Computed values

TaNbWMo (space group F-43m), [001] axis strained uniaxially by +2.25%
functional: LDA
volume: 16 Å³ per atom

Ni2Ge (space group P4/nmm)
functional: MACE-MPA-0 (machine-learned potential)
volume: 12 Å³ per atom

Sc4CSeS2 (space group P-1), (001) biaxial strain, ε = -1.2%
functional: HSE06
volume: 17 Å³ per atom

xenotime ErPO4
functional: PBEsol
volume: 12 Å³ per atom
measured: volume 11.73 Å³/atom (diffraction)

tetragonal WO3 (space group P4/nmm)
functional: r2SCAN
volume: 14 Å³ per atom
measured: volume 13.83 Å³/atom (diffraction)

AlB5N3P3 (space group Cm)
functional: PBEsol
volume: 9 Å³ per atom

CuGaTi2O6 (space group R3)
functional: MACE-MPA-0 (machine-learned potential)
volume: 11 Å³ per atom

CaAuCdGe2 (space group I-4m2)
functional: MACE-MPA-0 (machine-learned potential)
volume: 22 Å³ per atom

Ca2ZnS3 (space group P-3m1)
functional: MACE-MPA-0 (machine-learned potential)
volume: 21 Å³ per atom

CsRb2RhO4 (space group I-4m2), [001] axis strained uniaxially by -1%
functional: HSE06
volume: 21 Å³ per atom

MoCoGe (space group Pnma)
functional: PBEsol
volume: 13 Å³ per atom

CsTlRuBr6 (space group P4_2/mmc)
functional: r2SCAN
volume: 32 Å³ per atom